First-principles data

Crystal & Space group & Theory & Mean atomic volume [Å^3/atom] & observed \\
\hline
Dy2MoO6 & No. 15 & r2SCAN & 12.7 & volume = 12.88 Å³/atom (diffraction) \\
Ti2CrAu & No. 123 & r2SCAN & 15.4 & - \\
Zr2NiGe2 & C2/m & r2SCAN & 16.9 & - \\
CaGa2As2 & No. 166 & r2SCAN & 22.9 & - \\
Y6SnSb5 & C2/m & r2SCAN+rVV10 & 29.6 & - \\
Rb3SrCr2Cl9 & No. 164 & r2SCAN+U+rVV10 & 27.4 & - \\
Sc5GeTe5 & C2/m & r2SCAN+rVV10 & 26.2 & - \\
C12H15ClN2O5 & No. 2 & r2SCAN+rVV10 & 9.3 & - \\